Ge2NbO6 (C2/m) by DFT-r2SCAN -> volume 10.1 Å³ per atom
Fe4CoNiPd2Al8 (P4/mmm) by r2SCAN+rVV10 -> volume 12.5 Å³ per atom
HfMo3O6 (hafnium molybdenum oxide) (R-3) by DFT-r2SCAN -> volume 13.3 Å³ per atom
Ir2PdGe (Pmc21) by DFT-r2SCAN -> volume 14.8 Å³ per atom
As2Se5Zr (P-1) by r2SCAN+rVV10 -> volume 26.5 Å³ per atom
CaAg4MgO4 (calcium silver magnesium oxide) (P-1) by DFT-r2SCAN -> volume 13.4 Å³ per atom
Pd5As3 (palladium arsenide) (P21/m) by r2SCAN+rVV10 -> volume 16.2 Å³ per atom
fingerite (Cu11O26V6) by r2SCAN+U -> volume 11.5 Å³ per atom [observed: volume = 11.49 Å³/atom (diffraction)]
LaBiO4 (lanthanum bismuth oxide) (P21/c) by DFT-r2SCAN -> volume 14.7 Å³ per atom
Co6Ga intermetallic (R-3) by DFT-r2SCAN -> volume 11.2 Å³ per atom
MgAl2Se4 (magnesium aluminum selenide) (P-42m) by r2SCAN+rVV10 -> volume 26.4 Å³ per atom
cotunnite-type TiO2 (Pnma) by DFT-r2SCAN -> volume 8.5 Å³ per atom [observed: TiO2 (P42/mnm): volume = 10.39 Å³/atom (300 K, diffraction)]
TcNi2B2 (technetium nickel boride) (C2/m) by DFT-r2SCAN -> volume 9.2 Å³ per atom
YFeSc2O6 (Pnma) by r2SCAN+U -> volume 12.9 Å³ per atom
Mn2VO5 (C2/c) by r2SCAN+U -> volume 12.3 Å³ per atom
silver orthovanadate (P212121) by HSEsol -> volume 14.9 Å³ per atom [observed: Ag3VO4 (C2/c): volume = 14.55 Å³/atom (153 K, diffraction)]
CuPd2F6 (copper palladium fluoride) (Pbcn) by DFT-r2SCAN -> volume 12.9 Å³ per atom
MoNiP (P-62m) by DFT-r2SCAN -> volume 12.1 Å³ per atom [observed: volume = 12.24 Å³/atom (diffraction)]
Ga8Si (gallium silicide) (Imma) by DFT-r2SCAN -> volume 19.2 Å³ per atom
Sr3Y2Fe2Nb2As2N6S (I4/mmm) by DFT-r2SCAN -> volume 17.1 Å³ per atom
Mg2Sc2Se5 (magnesium scandium selenide) (P-3m1) by r2SCAN+rVV10 -> volume 25.7 Å³ per atom
CaBeO2 (calcium beryllium oxide) (I-42d) by DFT-r2SCAN -> volume 10.1 Å³ per atom
Nb4Ge3 (niobium germanide) (C2/m) by DFT-r2SCAN -> volume 16.6 Å³ per atom
LaCr2Th2N6 (lanthanum chromium thorium nitride) (I4/mmm) by DFT-PBEsol -> volume 12.8 Å³ per atom
VCu2Zn intermetallic (Pmmm) by DFT-r2SCAN -> volume 12.4 Å³ per atom
cesium antimony bromide (P-3m1) by r2SCAN+rVV10 -> volume 36.6 Å³ per atom [observed: volume = 37.80 Å³/atom (diffraction)]
RbBa2BiTe (rubidium barium bismuth telluride) (Pnma) by r2SCAN+rVV10 -> volume 45.1 Å³ per atom
Mn2AlSi (I4/mmm) by DFT-r2SCAN -> volume 12.9 Å³ per atom
H4MnN2 (P42/nmc) by r2SCAN+rVV10 -> volume 8.6 Å³ per atom [observed: H4MnN2 (I41/acd): volume = 9.42 Å³/atom (diffraction)]
U2IrZn3 intermetallic (R-3m) by DFT-r2SCAN -> volume 17.8 Å³ per atom
TaRh3Ge3 (tantalum rhodium germanide) (Pnma) by DFT-r2SCAN -> volume 15.4 Å³ per atom
Zr6SnSi2 (zirconium tin silicide) (Pnnm) by DFT-r2SCAN -> volume 21.5 Å³ per atom